Calculated properties

In the lab, Be3N2 (Ia-3) shows a volume of 6.75 Å³/atom (diffraction). Within optB88-vdW, Be3N2 (P63/mmc) is found to have a volume per atom of 6.9 Å3/atom. Within PBEsol+D3(BJ)-ATM+SOC, C$_{2}$H$_{5}$SbO$_{2}$ (P1, No. 1) (at 4 GPa) is found to have a volume per atom of 9.5 Å3/atom. the Ti-Ni-Cu compound TiNi$_{5}$Cu$_{2}$ (I4/mmm, No. 139) (-0.8% biaxial strain in the (001) plane) was studied in EAM (force field), where its volume per atom equals 11.7 Å3/atom. Within DFT (PBEsol), ε-Fe2N-type tungsten hemicarbide (+1% biaxial strain in the (11-20) plane) is found to have a volume per atom of 12.5 Å3/atom. Experiment gives unstrained SrTiO3 (I4/mcm) a volume of 11.84 Å³/atom (diffraction). Within DFT (PBEsol), tetragonal SrTiO3 (I4/mcm) (-1% biaxial strain in the (001) plane) is found to have a volume per atom of 11.7 Å3/atom. Zn$_{6}$SSe$_{2}$Te$_{3}$ (Pmm2, No. 25) was studied in r2SCAN meta-GGA, where its volume per atom equals 25.0 Å3/atom. Measurements on BaTiO3 (P4mm) find a volume of 12.86 Å³/atom (diffraction). tetragonal barium metatitanate (P4mm, No. 99) was studied in SevenNet-0 (machine-learned potential), where its volume per atom equals 13.6 Å3/atom. Within DFT-LDA, Cd$_{3}$Hg$_{2}$S$_{4}$Se (I-4m2, No. 119) is found to have a volume per atom of 24.5 Å3/atom.